DFT results

With PET-OMAD-S (machine-learned potential), we obtain for the calcium aluminum antimonide CaAl2Sb2 (space group R-3m) (remark: without LO-TO splitting) a highest-frequency Γ mode without LO–TO splitting of 394 cm^-1.
With PBEsol, we obtain for the iron telluride Fe5Te8 (space group C2/m) (on the lattice of V5Te8) (remark: doubtful) a density of states N(E) averaged over approximately E_F ± 0.4 eV of 1.017 states/eV per atom.
Calculations on Na2Au2SeS5 (space group C2) with OFR2 yield an average electron effective mass of 0.51 mₑ.
Calculations on the zirconium tantalum antimonide Zr2TaSb (space group P4/mmm) with r2SCAN yield a density of states N(E) averaged over approximately E_F ± 0.2 eV of 0.514 states/eV per atom and a Fermi velocity averaged over the Fermi surface of 4.497 10⁵ m/s.
Calculations on USn intermetallic (space group Pm-3m) with HSE06 yield a formation energy from the elements of -0.33 eV per atom.
Calculations on L12 Pt3Sn (space group Pm-3m) (+3.6% shear strain between [110] and [001]) with mBEEF yield a density of states N(E) averaged over approximately E_F ± 0.2 eV of 0.301 states/eV per atom, a Fermi velocity averaged over the Fermi surface of 3.232 10⁵ m/s, an E_strained − E_unstrained of 4.667 meV atom⁻¹ and a shear stress component of 2.797 GPa.
Calculations on the lanthanum cobalt copper germanide La2CoCuGe2 (space group P-6m2) with PET-OMat-S (machine-learned potential) yield an average volume per atom of 21.7 Å³ per atom.
With PBEsol, we obtain for PtCoNi6 intermetallic (space group Pmm2) a formation energy from the elements of -0.01 eV per atom.
Calculations on Zn6SnSSe6 (space group R3m) with r2SCAN yield a mass density of 4.642 g/cm^3, a mean nearest-neighbour (NN) spacing of 2.400 Å, a cell length a of 3.993 Å, a unit cell dimension c of 79.01 Å and a ⟨d⟩ from the Zn site to its 6 NNs of 3.116 Å.
Calculations on Ta3VO8 (space group I-42m) with HSE06 yield a net magnetic moment μ of 0.33 μB per atom.
With SevenNet-0 (machine-learned potential), we obtain for Mn2CrSiS6 (space group R3) an average volume per atom of 15.0 Å³ per atom.
Calculations on Mg2GaVO6 (space group R3) with PBEsol yield an average electron effective mass of 1.23 mₑ.
With PBEsol+D3, we obtain for Hg8SeTe7 (space group R3m) (remark: doubtful: it includes the strain energy of another functional's geometry) a formation energy from the elements of -0.04 eV per atom.
With rVV10, we obtain for the uranium antimonide USb (space group P63/mmc) (started as wurtzite) a density of states N(E) averaged over approximately E_F ± 0.2 eV of 1.018 states/eV per atom, a Fermi velocity averaged over the Fermi surface of 1.148 10⁵ m/s, a spin polarisation near the Fermi level of 85.47 %, a maximum local spin moment of 2.597 μB and a total energy with respect to the NaCl-type structure of 346.7 meV atom⁻¹. Measurements on USb (Fm-3m) find an ordered moment of 2.73 μB (for U).
With r2SCAN+D3(BJ), we obtain for C2N2Te (space group Cmce) an average volume per atom of 21.8 Å³ per atom.
Calculations on In5AlAs3Sb3 (space group Amm2) with HSE06 yield a density of states N(E) averaged over approximately E_F ± 0.4 eV of 0.284 states/eV per atom.
With PBEsol, we obtain for the lanthanum iron oxide LaFeO3 (space group Pnma) an average volume per atom of 11.2 Å³ per atom. Experimentally, it has a volume of 12.10 Å³/atom (50 K, diffraction).
With SCAN, we obtain for Mg2MoInO6 (space group R3) (+2% biaxial strain in the (0001) plane, other dimensions held) a maximum local spin moment of 0.859 μB.
With r2SCAN, we obtain for CaPbY4O8 (space group F-43m) an elastic tensor component C44 of 44.20 GPa, a Poisson's ratio (Voigt–Reuss–Hill average) of 0.351, an isotropic aggregate V_P of 5.684 km/s, a polycrystalline shear wave velocity of 2.720 km/s and a θ_D from the mean sound velocity of 358.7 K.
Calculations on the scandium germanide Sc2Ge3 (space group Immm) with optB86b-vdW (remark: doubtful: it includes the strain energy of another functional's geometry) yield a formation energy from the elements of -0.68 eV per atom.
With LAK, we obtain for the scandium titanium carbide Sc2TiC2 (space group C2/m) (on the lattice of Sc2MnC2) a density of states N(E) averaged over approximately E_F ± 0.2 eV of 0.492 states/eV per atom.
With r2SCAN, we obtain for Ca2LaNbO6 (space group P21/c) (+1% uniaxial strain along [001], other dimensions held) a calculated energy gap of 3.77 eV.
Calculations on CdTaNi2 intermetallic (space group P4/mmm) with r2SCAN yield a bulk modulus of 145 GPa.
Calculations on the platinum palladium germanide PtPdGe2 (space group Pmn21) (+1.5% biaxial strain in the (001) plane) with rev-vdW-DF2 yield a density of states N(E) averaged over approximately E_F ± 0.2 eV of 0.266 states/eV per atom.
With HSE06, we obtain for the zirconium cobalt nickel silicide Zr2CoNiSi2 (space group C2/m) a bulk modulus of 183 GPa.
Calculations on the titanium niobium aluminum carbide TiNb2AlC2 (space group P63/mmc) (on the lattice of HfNb2AlC2) with r2SCAN yield a calculated energy gap of 0.00 eV.
Calculations on the indium tin sulfide In2SnS4 (space group Cmcm) with HSE06 yield a calculated energy gap of 0.66 eV.
With PBEsol, we obtain for La4GeP2Se (space group Cmmm) an energy difference ΔE with respect to the P2/m ordered configuration of 24.88 meV atom⁻¹.
Calculations on the rubidium potassium ytterbium sulfide RbK2Yb3S6 (space group C2/m) with r2SCAN (remark: doubtful: a missing or small moment may come from starting with too little spin, or none) yield a density of states N(E) averaged over approximately E_F ± 0.4 eV of 2.635 states/eV per atom.
With r2SCAN, we obtain for the indium gallium telluride In5GaTe8 (space group I-4) (at 0.5 GPa) a cell length a of 10.12 Å, a unit cell dimension c of 8.952 Å, a mass density of 6.035 g/cm^3, a mean nearest-neighbour (NN) spacing of 2.815 Å, a shortest Te–neighbor distance in the first coordination shell of 2.678 Å and a longest Te–neighbour distance in the first coordination sphere of 3.226 Å.
With SevenNet-l3i5 (machine-learned potential), we obtain for the barium technetium sulfide Ba2TcS4 (space group I4/mmm) a formation energy from the elements of -1.33 eV per atom.
With PBEsol, we obtain for AuNi2Sn3 (space group P63/mmc) a formation energy from the elements of -0.29 eV per atom.